- monoclinic Ni2CoFe3 (space group C2/m, monoclinic), +1% (001) biaxial strain: EAM (force field) volume 11.4 Å3/atom
- hexagonal GeSiO4 (space group P-6m2, hexagonal): LDA volume 18.5 Å3/atom
- rock salt NaBr (space group Fm-3m, cubic), -0.75% (111) biaxial strain: PBE+SOC volume 27.2 Å3/atom; vs experimental value: unstrained NaBr (Fm-3m): volume 26.65 Å³/atom (305 K, diffraction)
- trigonal Pb2Si6C5Ge3 (space group P3m1, trigonal): PBE volume 16.3 Å3/atom
- tetragonal Al4CuRh (space group I422, tetragonal), under uniaxial strain of +2.4% in the [001] direction: PBEsol volume 15.1 Å3/atom
- orthorhombic MoHfN2 (space group Pnnm, orthorhombic), under uniaxial strain of -1% in the [010] direction: PET-OMAD-S (machine-learned potential) volume 10.7 Å3/atom
- hexagonal diamond Si (space group P63/mmc, hexagonal), -1.5% (0001) biaxial strain: r2SCAN volume 19.6 Å3/atom; vs experimental value: unstrained Si (Fd-3m): volume 20.02 Å³/atom (diffraction)
- tetragonal perovskite ZrSrO3: PBEsol+U volume 13.7 Å3/atom; vs experimental value: ZrSrO3 (Pnma): volume 13.79 Å³/atom (diffraction)